Calculated properties

Crystal  Space group  Case  experimental value  Theory  Result
trigonal InBPSb  P3m1, trigonal  -  -  BEEF-vdW  computed direct gap E_g,dir 0.377 eV
monoclinic Hg3Bi2S2Cl8  C2/m, monoclinic  +0.8% biaxial strain in the (100) plane  unstrained Hg3Bi2S2Cl8 (C2/m): optical gap = 3.26 eV (at an unstated temperature, by optical measurement)  HSE06@PBE  computed direct gap E_g,dir 4.095 eV
tetragonal lithium gallium diselenide  P-4m2, tetragonal  -  LiGaSe2 (Pna21): band gap = 3.65 eV (single crystal, 298 K)  r2SCAN+D4  computed direct gap E_g,dir 1.853 eV
triclinic C18H10Cl2O2S2  P-1, triclinic  -0.75% uniaxial strain along [100]  unstrained C18H10Cl2O2S2 (P-1): optical gap = 2.08 eV (295 K, optical spectroscopy)  LDA  computed direct gap E_g,dir 1.257 eV
monoclinic ordered Sc0.25In0.25Al0.5N  C2/m, monoclinic  -  -  DD-r2SCANH  computed direct gap E_g,dir 3.459 eV
trigonal H8TiAs2F6  P-3m1, trigonal  -  -  HSE06+D3  computed direct gap E_g,dir 7.076 eV
orthorhombic ordered Ba1.5Sr0.5PbO4  Amm2, orthorhombic  -  -  DD-PBE0  computed direct gap E_g,dir 2.917 eV
CsGeSb  P63mc  -  -  HSE06  computed direct gap E_g,dir 0.536 eV
orthorhombic benzene (C6H6)  -  +2.25% biaxial strain in the (010) plane  unstrained C6H6 (Pbca): band gap = 8.0 eV (upper end of the quoted range of measured gaps)  MN12-SX  computed direct gap E_g,dir 5.333 eV
rock-salt LaN  Fm-3m  -  -  revPBE0  computed direct gap E_g,dir 1.543 eV
cubic Li3BiO4  I-43m, cubic  on the lattice of Li3NbO4  -  HSE06  computed direct gap E_g,dir 3.309 eV; median energy of optical excitations 9.929 eV
rhombohedral MgSc2SiS6  R-3, rhombohedral  -  -  DSH  computed direct gap E_g,dir 2.549 eV